First-principles data

Task: estimate the DFT (PBEsol) result for tetragonal VPbO3 (+1.5% (001) biaxial strain).
Answer: cell volume per atom 13.2 Å³ per atom
In the lab, unstrained VPbO3 (P4mm) shows a volume of 13.53 Å³/atom (300 K, diffraction).

Q: What does SevenNet-0 (machine-learned potential) give for Cs3FeF6 (Fm-3m)?
A: The cell volume per atom is 22.3 Å³ per atom.

Task: estimate the DFT (PBEsol) result for Al3In5P7As (Cm) (-1.5% (001) biaxial strain).
Answer: cell volume per atom 23.4 Å³ per atom

Task: estimate the MACE-MPA-0 (machine-learned potential) result for Cu5Sn (P-6m2).
Answer: cell volume per atom 14.8 Å³ per atom

Q: What does SevenNet-l3i5 (machine-learned potential) give for magnesium zinc aluminum oxide (MgZnAl4O8) (F-43m) (+2.25% (001) biaxial strain)?
A: The cell volume per atom is 9.9 Å³ per atom.

Q: What does MACE-MPA-0 (machine-learned potential) give for zinc phosphide (ZnP4) (P4_12_12) (uniaxial [100] strain of -2.4%)?
A: The cell volume per atom is 18.2 Å³ per atom.

Q: What does DFT (PBE) give for cadmium mercury zinc sulfide (Cd4HgZnS6) (Cm) (3 GPa)?
A: The cell volume per atom is 24.0 Å³ per atom.

Task: estimate the SevenNet-0 (machine-learned potential) result for GeSnO4 (P2_1).
Answer: cell volume per atom 19.4 Å³ per atom

Q: What does GFN1-xTB (tight binding) give for iridium cobalt nickel silicide (Ir2CoNi5Si8) (Pm) (6 GPa) (remark: doubtful: it relaxed to a cell whose proportions differ from the given one's by over 8%)?
A: The cell volume per atom is 13.4 Å³ per atom.

Task: estimate the rev-vdW-DF2 result for Ge2BiGaTe5 (P3m1).
Answer: cell volume per atom 29.2 Å³ per atom

Task: estimate the PET-MAD-S 1.6 (machine-learned potential) result for NiAgIn3 intermetallic (P3m1) (+1% (10-10) biaxial strain).
Answer: cell volume per atom 20.0 Å³ per atom

Task: estimate the DFT (r2SCAN) result for iridium cobalt silicide (IrCo3Si4) (R3) (uniaxial [0001] strain of +1%).
Answer: cell volume per atom 11.3 Å³ per atom

Task: estimate the DFT (PBEsol) result for CoRuAl2 (P4/mmm) (+3% uniaxial strain along [001]).
Answer: cell volume per atom 12.4 Å³ per atom

Q: What does MACE-MPA-0 (machine-learned potential) give for Pb2SSe (C2/m)?
A: The cell volume per atom is 28.7 Å³ per atom.

Task: estimate the DFT (PBE) result for barium zirconium lead oxide (Ba2ZrPbO6) (P4/mmm) (-1.5% (001) biaxial strain).
Answer: cell volume per atom 15.4 Å³ per atom

Q: What does DFT-LDA give for WNb intermetallic (Pm-3m)?
A: The cell volume per atom is 16.2 Å³ per atom.

Q: What does DFT (r2SCAN) give for TaSiC2 (P6_3mc) (12 GPa)?
A: The cell volume per atom is 11.7 Å³ per atom.

Task: estimate the SevenNet-0 (machine-learned potential) result for Ru5Cu3 intermetallic (Im-3m) (6 GPa).
Answer: cell volume per atom 12.9 Å³ per atom

Q: What does DFT (r2SCAN) give for TaZrCaKO6 (F-43m) (4 GPa)?
A: The cell volume per atom is 13.1 Å³ per atom.

Q: What does GFN1-xTB (tight binding) give for tin bismuth telluride (SnBi2Te4) (I-4m2) (uniaxial [001] strain of -0.5%)?
A: The cell volume per atom is 30.2 Å³ per atom.

Task: estimate the DFT (r2SCAN) result for SiGe5N8 (Pm).
Answer: cell volume per atom 12.0 Å³ per atom

Task: estimate the DFT (PBEsol) result for Ti3NbC2Si2 (Pmm2) (+0.5% (010) biaxial strain).
Answer: cell volume per atom 13.6 Å³ per atom

Task: estimate the rev-vdW-DF2 result for ScGe2BiSe5 (P3m1) (+2% (0001) biaxial strain).
Answer: cell volume per atom 25.6 Å³ per atom

Task: estimate the DFT (PBEsol) result for Zr3Ge3N8 (C2).
Answer: cell volume per atom 12.6 Å³ per atom